Calculated properties

Ni2Ru5Si2Ge2 (P3m1, No. 156) | MACE-MPA-0 (machine-learned potential) | bulk elastic modulus 221 GPa
SnBaO3 (R-3, No. 148) | DD-RSH-CAM | computed lowest direct band-gap energy E_dir 6.149 eV [measured: SnBaO3 (cubic perovskite, Pm-3m): smallest direct gap = 3.57 eV (single crystal, 300 K, STEM-EELS)]
TaSrO2 (C2/m, No. 12), lattice parameters set to CaTaO2 values | HSE06 hybrid DFT (remark: doubtful) | mean Fermi speed 7.716 10⁵ m/s
Fe9Co2Mn (P4/mmm) | DFT-LDA | near-Fermi-level density of states (DOS, window half-width ≈ 0.4 eV) 1.114 states/eV per atom | spin polarisation near the Fermi level 13.77 % | maximum local spin moment 2.496 μ_B
Al6InZnCo8 (Fmmm, No. 69) | DFT (PBEsol) | mass per unit volume 7.216 g/cm3 | ⟨dNN⟩ 2.445 angstrom | a-axis length 5.706 angstrom | length of lattice vector b 8.110 angstrom | c-axis length 16.18 angstrom | Zn-site bond length averaged over the 8 nearest neighbours 2.500 angstrom
Ta5Ag3 (C2/m) | r2SCAN meta-GGA | cell volume per atom 17.8 Å³/atom
SnLa2MgO6 (R-3, No. 148) | HSE06 hybrid DFT | electron effective mass m* 0.64 m0
VTe2 (R3m, No. 160) | HSE06+D3(BJ) | near-Fermi-level density of states (DOS, window half-width ≈ 0.2 eV) 0.130 states/eV per atom | spin polarisation near the Fermi level 89.01 % | maximum local spin moment 1.452 μ_B
CrZr3Si4C8 (P1, No. 1) | DFT (PBEsol) | enthalpy of formation 0.02 eV per atom
ordered Ga0.2Al0.8As0.8Sb0.2 (Imm2, No. 44), +0.75% equibiaxial strain in (001) | MACE-MPA-0 (machine-learned potential) | elastic strain energy 0.700 meV per atom | ⟨σ∥⟩ (tension positive) 0.601 GPa
ordered Cd2PdGa0.5Al0.5 (P-6m2, No. 187), +1.2% equibiaxial strain in (0001) | DFT (PBEsol) | cell volume per atom 18.3 Å³/atom
Ni5PdPtFe (P4/mmm, No. 123) | DFT (PBEsol) (remark: doubtful) | E_MAE (easy axis > 0) -0.079 meV per atom | magnetocrystalline anisotropy energy density (positive for an easy axis) -1.085 MJ/m³
Cu11Co (C2/m, No. 12), +1.5% equibiaxial strain in (010) | SevenNet-0 (machine-learned potential) | cell volume per atom 11.9 Å³/atom
Fe5Ge2 (Ibam, No. 72), (001) in-plane biaxial strain of +2%, no out-of-plane cell relaxation | DFT (PBEsol) | magnetization M 1.38 μ_B/atom
PuF3 (P63/mmc, No. 194), +2.4% uniaxial strain parallel to [11-20] | mBEEF | magnetization M 1.25 μ_B/atom
Sr2ZnPBi (Cmc21, No. 36) | HSE12 | computed band gap Eg 0.49 eV
C34H22S4 (C2/m), at 0.5 GPa | DFT-LDA | directional harmonic mean hole mass ⟨1/mh*⟩⁻¹ 1.171 m0
Ba3SrGe2O8 (Amm2), +3% shear strain between [100] and [010] | HSE06 hybrid DFT | computed band gap Eg 4.28 eV
C4H10N4O2 (P-1, No. 2), pressure: 4 GPa | DFT-LDA (remark: doubtful) | electron effective mass m* 1.93 m0
Na4CuP2 (R-3m) | r2SCAN+rVV10 | near-Fermi-level density of states (DOS, window half-width ≈ 0.2 eV) 0.512 states/eV per atom
PbInSb (Cm, No. 8) | DFT-LDA | near-Fermi-level density of states (DOS, window half-width ≈ 0.4 eV) 0.487 states/eV per atom
Cr2Na2O7 (C2/m, No. 12) | r2SCAN meta-GGA (remark: doubtful) | directional harmonic mean hole mass ⟨1/mh*⟩⁻¹ 4.347 m0
ordered Cd0.4Hg0.6S0.4Se0.6 (Cm, No. 8), -2.4% equibiaxial strain in (100) | r2SCAN meta-GGA | a-axis length 14.29 angstrom | length of lattice vector b 4.193 angstrom | c-axis length 10.25 angstrom | mass per unit volume 6.852 g/cm3 | ⟨dNN⟩ 2.579 angstrom | distance from sulfur to the closest atom in its first coordination shell 2.530 angstrom
Y4C3 (I-43d, No. 220), pressure: 3 GPa | evGW@r2SCAN | computed lowest direct band-gap energy E_dir 0.792 eV